Calculated properties

With PBE+U, we obtain for Fe4GdEr (P-3m1) a lattice constant a of 5.177 Å and a lattice constant c of 8.359 Å.
With PBE, we obtain for AlCo2Ti (P4/mmm) a magnetic moment of 0.20 μB per atom. Experiment gives AlCo2Ti (Fm-3m) a saturation moment per atom of 0.177 μB (at 4.2 or 5 K).
With r2SCAN, we obtain for cubic perovskite ZnKF3 (under uniaxial strain of -1.5% in the [001] direction) a theoretical smallest direct gap of 6.615 eV.
Calculations on a 2D sheet of ordered InSe0.75S0.25 (biaxial in-plane strain ε = +2.4%) with r2SCAN yield a theoretical band gap of 1.56 eV.
With PBE, we obtain for TiO2 (P6222) ((10-10) plane strained biaxially by +2%, remaining dimensions unchanged) an energy relative to the unstrained cell of 7.854 meV/atom and a mean in-plane stress, positive in tension of 3.300 GPa.
With PBE, we obtain for Cu3BeO4 (Cm) a mean distance from the Cu site to its 4 nearest neighbours of 1.970 Å.
Calculations on Zr3CN (R3c) (+1% (10-10) biaxial strain) with PET-OMAD-S (machine-learned potential) yield an energy relative to the unstrained cell of 2.884 meV/atom and a mean in-plane stress, positive in tension of 3.196 GPa.
Calculations on cubic BaTiO3 (Pm-3m) (+2% uniaxial strain along [001]) with PBE yield a theoretical band gap of 1.69 eV. In experiments on unstrained BaTiO3 (Pm-3m), the band gap is 3.41 eV (thermal gap from high-temperature equilibrium conductivity (above 600 C), conductivity minimum vs PO2).
Calculations on La2ZnO4 (I4/mmm) with PET-MAD-S 1.6 (machine-learned potential) yield a volume of 13.7 Å³ per atom.
With PBEsol, we obtain for ordered GaAs0.8Sb0.2 (R3m) (under uniaxial strain of -1.2% in the [0001] direction) an energy relative to the unstrained cell of 1.397 meV/atom and a uniaxial stress, positive in tension of -1.470 GPa.
With PBEsol, we obtain for CuScO2 (P63/mmc) (on the lattice of CuGaO2) (remark: without LO-TO splitting) a highest zone-center phonon of 831 cm⁻¹.
With MACE-MPA-0 (machine-learned potential), we obtain for wurtzite BeO (P63mc) (+2.4% (10-10) biaxial strain) (remark: without LO-TO splitting) a highest zone-center phonon of 841 cm⁻¹. In experiments on unstrained BeO (bromellite, P63mc), the highest zone-centre phonon is 1097 cm⁻¹ (Raman).
Calculations on AlInO3 (R3m) with rSCAN yield a hole mass (harmonic mean over directions) of 4.409 m_e.
With MACE-MPA-0 (machine-learned potential), we obtain for ScRuBi2O6 (R3) (remark: without LO-TO splitting) a highest zone-center phonon of 573 cm⁻¹.
With PBE, we obtain for zinc-blende BeS (F-43m) a Poisson's ratio (Hill average) of 0.211, a longitudinal speed of sound in a polycrystal of 8.790 km/s, a transverse speed of sound in a polycrystal of 5.317 km/s and an elastic Debye temperature of 717.9 K.
Calculations on Co2Hf3Si3 (Cmcm) (+1% (001) biaxial strain) with PBE yield a volume of 15.5 Å³ per atom.
Calculations on Ti2GeSi3 (P2/c) (+2% biaxial strain in the (001) plane) with r2SCAN yield a density of states within about 0.4 eV of the Fermi level of 0.342 states/eV per atom, an energy relative to the unstrained cell of 10.01 meV/atom and a mean in-plane stress, positive in tension of 5.375 GPa.
With r2SCAN, we obtain for WVTaN3 (Amm2) (under uniaxial strain of +1.2% in the [001] direction) a volume of 10.0 Å³ per atom.
With PBE, we obtain for GaSbAs2 (R3m) (on the lattice of GaAlAs2) (remark: without LO-TO splitting) a highest zone-center phonon of 199 cm⁻¹.
Calculations on WMoS2Te2 (P-6m2) (+1.5% (0001) biaxial strain) with optB88-vdW yield a theoretical band gap of 0.00 eV.
Calculations on BaLiF3 (Pm-3m) with HSE06@PBE yield a theoretical smallest direct gap of 8.896 eV. When BaLiF3 (Pm-3m) is measured, the optical gap is 10.08 eV (single crystal, VUV absorption edge).
With PET-OMat-S (machine-learned potential), we obtain for NiFe2 (P-3m1) ((10-10) plane strained biaxially by +1.5%, remaining dimensions unchanged) an energy relative to the unstrained cell of 6.117 meV/atom and a mean in-plane stress, positive in tension of 5.482 GPa.
With HSE06, we obtain for zinc-blende GaN (F-43m) a theoretical smallest direct gap of 2.833 eV. When GaN (F-43m) is measured, the band gap is 3.3 eV (zincblende, 0 K, direct).
With PET-OMat-S (machine-learned potential), we obtain for Ti2Ru4AgAl3 (P4mm) a bulk modulus of 156 GPa.